DFT results

KRbO (R-3m, rhombohedral)
functional: PBEsol
formation energy: -1.03 eV/atom

AuMgBa (P4/nmm, tetragonal)
functional: HISS
remark: doubtful: it relaxed to a cell whose proportions differ from the given one's by over 8%
lowest optical phonon at the zone centre (negative if imaginary): 45.88 cm⁻¹

PtMn (P4/mmm), +1.6% uniaxial strain along [001], other dimensions held
functional: LDA (VWN)
remark: doubtful: the run may have ended in a false, metastable or unconverged electronic or spin state
density of states within about 0.4 eV of the Fermi level: 0.622 states/eV per atom
largest spin moment on one atom: 3.593 μB
experiment: unstrained PtMn (P4/mmm): ordered moment 4.3 μB (powder, for Mn, 295 K, neutron diffraction)

Cu5Ni (P2/m, monoclinic)
functional: HSE06
theoretical band gap: 0.00 eV